{"formula": "Ti4Rh4As3P", "sg": "Pm", "xc": "PET-OMat-S (machine-learned potential)", "atomic volume [Å³/atom]": 15}
{"formula": "GeCl2F3I", "sg": "Cmce", "case": "external pressure of 0.5 GPa", "xc": "rVV10", "atomic volume [Å³/atom]": 22}
{"formula": "potassium silver gold bromide K8AgAuBr6", "sg": "Immm", "xc": "HSE", "atomic volume [Å³/atom]": 38}
{"formula": "ordered Hf0.5Zr0.5C", "sg": "P-6m2", "xc": "MACE-MPA-0 (machine-learned potential)", "atomic volume [Å³/atom]": 13}
{"formula": "Na2BaSiSe4", "sg": "I-42m", "xc": "MACE-MPA-0 (machine-learned potential)", "atomic volume [Å³/atom]": 29}
{"formula": "V-Ni compound V5Ni", "sg": "P63/mmc", "xc": "MEAM (force field)", "atomic volume [Å³/atom]": 14}
{"formula": "Pb2AuCuS2F2", "sg": "P-4m2", "xc": "SevenNet-0 (machine-learned potential)", "atomic volume [Å³/atom]": 18}
{"formula": "HfSTe", "sg": "F-43m", "xc": "GGA-PBEsol", "atomic volume [Å³/atom]": 27}
{"formula": "Ni6NAsBi2", "sg": "Fm-3m", "xc": "r²SCAN", "atomic volume [Å³/atom]": 15}
{"formula": "W-Co compound WCo3", "sg": "Pm-3n", "case": "antiferromagnetic order between adjacent (111) planes", "xc": "GGA-PBEsol", "atomic volume [Å³/atom]": 11, "measured": "WCo3 (P63/mmc): volume 11.69 Å³/atom (diffraction)"}
{"formula": "cobalt silicide Co5Si3", "sg": "Cmmm", "xc": "GGA-PBEsol", "atomic volume [Å³/atom]": 10}
{"formula": "InGa7Se5S3", "sg": "P3m1", "case": "external pressure of 3 GPa", "xc": "HSE06+D3", "atomic volume [Å³/atom]": 22}
{"formula": "V-Pd-Pt compound V3Pd2Pt", "sg": "P4/mmm", "xc": "rSCAN", "atomic volume [Å³/atom]": 14}
{"formula": "Sc4In2BN7", "sg": "I4mm", "xc": "MACE-MPA-0 (machine-learned potential)", "atomic volume [Å³/atom]": 12}
{"formula": "barium chromium sulfide BaCrS2", "sg": "P4/nmm", "case": "(001) plane strained biaxially by -3%", "xc": "GGA-PBEsol", "atomic volume [Å³/atom]": 22}
{"formula": "yttrium platinum zinc oxide Y2PtZnO6", "sg": "R-3", "xc": "HSE", "atomic volume [Å³/atom]": 12}
{"formula": "Pd6SbTe2", "sg": "I4mm", "xc": "r²SCAN", "atomic volume [Å³/atom]": 19}
{"formula": "Cu2CdSiS4", "sg": "C2", "xc": "GGA-PBEsol", "atomic volume [Å³/atom]": 19, "measured": "Cu2CdSiS4 (Pmn21): volume 19.24 Å³/atom (diffraction)"}
{"formula": "MgSc2Fe", "sg": "P4/mmm", "case": "+2% biaxial strain in the (001) plane", "xc": "GGA-PBEsol", "atomic volume [Å³/atom]": 19}
{"formula": "V-Pt compound V2Pt3", "sg": "Immm", "xc": "MACE-MPA-0 (machine-learned potential)", "atomic volume [Å³/atom]": 15}
{"formula": "argon (Ar)", "sg": "Im-3m", "case": "external pressure of 2 GPa", "xc": "HSE06+D3", "atomic volume [Å³/atom]": 31}
{"formula": "fcc cobalt metal", "xc": "r²SCAN", "atomic volume [Å³/atom]": 11, "measured": "volume 11.17 Å³/atom (diffraction)"}
{"formula": "magnesium zinc oxide MgZn2O3", "sg": "I-4m2", "xc": "rigid-ion Morse (force field)", "atomic volume [Å³/atom]": 12}
{"formula": "NaCuGa2Te4", "sg": "I-42m", "xc": "PET-OMat-S (machine-learned potential)", "atomic volume [Å³/atom]": 32}